crystal; space group; case; experimental value; method; remark; calculated band gap [eV]
Zr4Ir7Ge6; Im-3m; -; -; DFT-LDA; -; 0.0
1T-HfSe2; P-3m1; +1.12% shear strain between [11-20] and [1-100]; unstrained HfSe2 (1T octahedral layered, P-3m1): band gap = 1.13 eV; evGW@r2SCAN; -; 1.5
Sn3Ru4Mn; I4/mmm; -; -; hybrid DFT (HSE06); -; 0.0
Cu3Mn; Pm-3m; -; -; LDA+SOC; not the ground state; 0.0
Fe3SnTe2; P63/mmc; -; -; rVV10+SOC; -; 0.0
InCu3PbS4; Ama2; using the BaCu3InS4 cell parameters; -; r2SCANh; -; 1.6
InW2C; P63/mmc; -; -; AM05; -; 0.0
VPt2Se3Te3; P3m1; -; -; DFT-LDA; -; 0.0
hafnium pentatelluride; Cmcm; -; band gap = 0.03 eV (single crystal, Arrhenius fit of resistivity); DFT (PBEsol); -; 0.0
KGeP; R3m; -; -; hybrid DFT (HSE06); -; 1.4
Mo3Cr3Si2; R-3; pressure: 7.5 GPa; -; MS2; -; 0.0
NiCs2Br5; P4/mmm; -; -; hybrid DFT (HSE06); -; 1.1
ZrNiLa2O6; R-3; -; -; HSEsol; not the ground state; 4.8
2H-niobium(IV) sulfide; P63/mmc; -; band gap = 0 eV (2H, a metal, no gap); N12; -; 0.0
Be3Cd2O5; I-4m2; -; -; hybrid DFT (HSE06); -; 2.8
Sn2O3H2; R-3; -; -; DD-RSH-CAM; -; 5.3
Cr3Ti3CN5; P3m1; -; -; hybrid DFT (HSE06); -; 0.0
BiSnS; C2/m; pressure: 6 GPa; -; TM; -; 0.0
dipalladium silicide; P-62m; ε_biax = -2% in the (11-20) plane; unstrained Pd2Si (P-62m): band gap = 0 eV (a metal, no gap); hybrid DFT (HSE06); -; 0.0
Ni2BeSi; P4/mmm; -; -; GW (G₀W₀@PBEsol); -; 0.0
BaMnNiP2; I-4m2; +3% shear strain between [001] and [100]; -; hybrid DFT (HSE06); -; 0.0
Pd2B; Pnnm; ε_biax = +1.5% in the (001) plane; -; DFT (PBEsol); -; 0.0
LuScTa2O8; P2; -; -; DFT-LDA; -; 4.0
NaP3O8; C2/m; -; -; DFT (PBEsol); -; 4.5